Simulation summary

r2SCAN+rVV10 gives Cs₂ReBr₂Cl₄ (space group I4/mmm) a Re–Cl nearest-neighbor distance of 2.37 Å, a Re–Br nearest-neighbor distance of 2.52 Å and a Cs–Cl nearest-neighbor distance of 3.64 Å.
r2SCAN+SOC gives In₂Ge₂O₇ (space group Fd-3m) a spin splitting of the valence band of 0.00 meV, a spin-splitting parameter α of the valence band of 0.00 eV Å, a conduction-band spin splitting of 0.00 meV and a coefficient α of the linear-in-k spin splitting in the conduction band of 0.00 eV Å.
DFT-r2SCAN predicts that HfZrGa2 (space group Amm2) has an average Hf Bader charge of 1.34 e, an average Zr Bader charge of 1.38 e and an average Ga Bader charge of -1.36 e.
DFT-r2SCAN gives NaAl(CN2)2 (space group Pbcn) a size of the Al NMR quadrupolar coupling CQ of 1.13 MHz, a highest Al NQR frequency of 0.326 MHz, an electric field gradient Vzz at C of -4.10 ×10²¹ V/m² and a ηQ(C) of 0.06.
DFT-r2SCAN gives Ta₄RhPt₃ (space group C2/m) an average Ta Bader charge of 1.15 e, an average Rh Bader charge of -0.82 e and an average Pt Bader charge of -1.26 e.
r2SCAN+rVV10 gives (C₄H₁₀N₂)(C₆H₆O₂) (space group P-1) a single-crystal elastic constant C24 of -0.2 GPa, a single-crystal elastic constant C25 of -3.8 GPa, a single-crystal elastic constant C26 of -5.1 GPa, a single-crystal elastic constant C34 of 2.6 GPa, a single-crystal elastic constant C35 of -1.3 GPa and a single-crystal elastic constant C36 of -4.7 GPa.
DFT-r2SCAN gives HfAsS (space group Immm) an interband contribution to ε2 at 0.5 eV of 17, an interband contribution to ε2 at 0.75 eV of 9.8, an interband contribution to ε2 at 1 eV of 9.0, an interband contribution to ε2 at 1.25 eV of 8.0, an interband contribution to ε2 at 1.5 eV of 8.1 and an interband contribution to ε2 at 2 eV of 17.
DFT-r2SCAN predicts that Fe₆CoRu (space group R-3m) has a reflectance dip wavelength of 430 nm and a reflectivity at the dip wavelength of 51 %.
DFT-r2SCAN predicts that Mo₂Rh₂Pt (space group C2/c) has a resistivity × MFP, worst axis of 14.3 ×10⁻¹⁶ Ω m².
DFT-r2SCAN predicts that Hf₂PdCu₃ (space group P4mm) has an electron occupation of the 5d subshell per hafnium atom of 3.2, a normalized first moment of the occupied Hf 5d projected density of states about EF of -2.82 eV, an electron occupation of the 4d subshell per palladium atom of 9.2, a normalized first moment of the occupied Pd 4d projected density of states about EF of -3.89 eV, an electron occupation of the 3d subshell per copper atom of 9.6 and a normalized first moment of the occupied Cu 3d projected density of states about EF of -3.63 eV.
DFT-HSE06 gives KSnAsS5 (space group Pbam) a theoretical smallest direct gap of 2.67 eV, a theoretical band gap in the presence of spin-orbit coupling of 2.61 eV and a theoretical smallest direct gap including spin–orbit coupling (SOC) of 2.67 eV. Experiment gives it a band gap of 2.11 eV (powder, diffuse reflectance) and an optical gap of 2.11 eV (at an unstated temperature, by diffuse reflectance, on a powder).
DFT-r2SCAN predicts that NbRhIn (space group P6₃/mmc) has a plasma energy ħω_p of 4.63 eV, an rms band velocity at the Fermi level of 5.83 ×10⁵ m/s, an interconnect figure of merit ρλ of 14.3 ×10⁻¹⁶ Ω m², a smallest intraband plasma frequency of 3.60 eV, a maximum plasma energy ħω_p of 6.19 eV and a product of bulk resistivity and mean free path (ρ0λ) along the optimal axis of 10.1 ×10⁻¹⁶ Ω m².
DFT-r2SCAN predicts that V₂CSb (space group R-3m) (remark: With all its spins parallel, the crystal lies 23 meV per spin above this order in r2SCAN, which is far less than in the model. So its spins don't follow the model, and none of these values can be relied on) has a mean combined spin moment of each V atom and the polarization it induces of 0.79 μ_B.
DFT-r2SCAN gives CaFeCoB₂ (space group I-4m2) a density of states at the Fermi energy of 0.43 per eV per atom.
DFT-r2SCAN predicts that HfMo2Ga2 (space group P4/mbm) has an average imaginary part of the interband relative permittivity (800–2500 nm) of 23.
DFT-r2SCAN predicts that Zn₂Ga₃Sn (space group Cmcm) has an electric field gradient Vzz at Zn of -1.27 ×10²¹ V/m², a ηQ(Zn) of 0.52, a size of the Zn NMR quadrupolar coupling CQ of 3.74 MHz, a highest Zn NQR frequency of 1.07 MHz, an electric field gradient Vzz at Sn of -7.86 ×10²¹ V/m² and a ηQ(Sn) of 0.78.
r2SCAN+U predicts that CdCoF₆ (space group R-3) has an electric field gradient Vzz at F of 19.1 ×10²¹ V/m² and a ηQ(F) of 0.12.
r2SCAN+SOC gives Cs3Sr2F7 (space group I4/mmm) a r²SCAN bandgap including SOC of 6.67 eV.
DFT-r2SCAN predicts that MnCu₁₄Au (space group Amm2) has a size of the spin moment per manganese atom with spin-orbit interaction included of 3.94 μ_B.
r2SCAN+SOC predicts that ScTaO₄ (space group Pnc2) has a spin splitting of the valence band of 0.00 meV, a conduction-band spin splitting of 22 meV and a coefficient α of the linear-in-k spin splitting in the conduction band of 0.20 eV Å.
r2SCAN+rVV10 gives Na₂SrBiH (space group P4/mmm) an effective mass of holes in the a–b plane of 0.23 m₀ and a hole mass parallel to the c-axis of 1.8 m₀.
r2SCAN+rVV10 gives CaAcBiTe (space group R3m) an electron effective mass in the ab plane of 0.30 m₀ and an electron effective mass me* along the c direction of 0.28 m₀.
DFT-r2SCAN predicts that Rh5GaB2 (space group Immm) has an enthalpy of formation of -0.40 eV atom⁻¹.
DFT-r2SCAN gives Ac(SeO₄)Cl (space group C2/m) an electron occupation of the 6d subshell per actinium atom of 1.0, an Ac 6d-band center vs. VBM (occupied states) of -3.13 eV, an electron occupation of the 5f subshell per actinium atom of 0.4, an Ac 5f-band center vs. VBM (occupied states) of -2.41 eV, an electron occupation of the 4p subshell per selenium atom of 1.4 and a Se 4p-band center vs. VBM (occupied states) of -6.09 eV.
DFT-r2SCAN predicts that MnPdZn₂ (space group Fm-3m) has an optical absorption per unit volume of a small spherical particle in water between 400 and 700 nm of 27 μm²/μm³ and an optical absorption per unit volume of a small spherical particle in water between 700 and 1350 nm of 6.2 μm²/μm³.
DFT-r2SCAN predicts that Sc₁₃Ag₂ (space group P-1) has a μ_0M_s of 0.22 T and a P(EF) of -8 %.
DFT-r2SCAN predicts that Ti3CS3 (space group P21/m) has a density of states at the Fermi energy of 0.27 per eV per atom.
DFT-r2SCAN predicts that Sc6Cu5Al (space group Cmmm) has a single-crystal elastic constant C44 of 42.0 GPa, a single-crystal elastic constant C55 of 63.9 GPa and a single-crystal elastic constant C66 of 32.8 GPa.
DFT-r2SCAN gives Nb₅In (space group Cmmm) a resistivity × MFP, worst axis of 15.1 ×10⁻¹⁶ Ω m².
DFT-r2SCAN gives Zn₂AlCr₃S₈ (space group R-3m) an energy offset ΔE to the next same-spin valence band of 0.00 eV.
DFT-r2SCAN gives LaAu₂Ga (space group P6₃/mmc) an optical absorption per unit volume of a small spherical particle in water between 400 and 700 nm of 23 μm²/μm³ and an optical absorption per unit volume of a small spherical particle in water between 700 and 1350 nm of 7.9 μm²/μm³.
r2SCAN+U gives Mn₃CrP₆Te₂O₂₄ (space group P1) a bulk-to-shear modulus ratio of 1.48, a longitudinal sound velocity of 4.62 km/s, a shear sound velocity of 2.76 km/s, a vm of 3.05 km/s, a Debye temp. of 388 K and a κ_min of 1.0 W/m-K.